Computed values

crystal & symmetry & system & experiment & functional & result \\
\hline
scheelite-type YVO4 & I41/a & - & YVO4 (zircon, I41/amd): band gap = 3.8 eV (single crystal, optical absorption and reflectance) & HSE06 & theoretical band gap 4.38 eV \\
hexagonal Sc₄InN₂S & P6̄m2, No. 187 & cell parameters taken from Sc₄InC₂S & - & HSE06 & theoretical band gap 0.00 eV \\
ZnIn4P4S & R3m & - & - & DD-PBE0 & theoretical smallest direct gap 1.186 eV \\
tetragonal MgCdZn₂O₄ & I4̄m2, No. 119 & +3% biaxial strain parallel to (001) & - & HSE06 & theoretical smallest direct gap 3.362 eV \\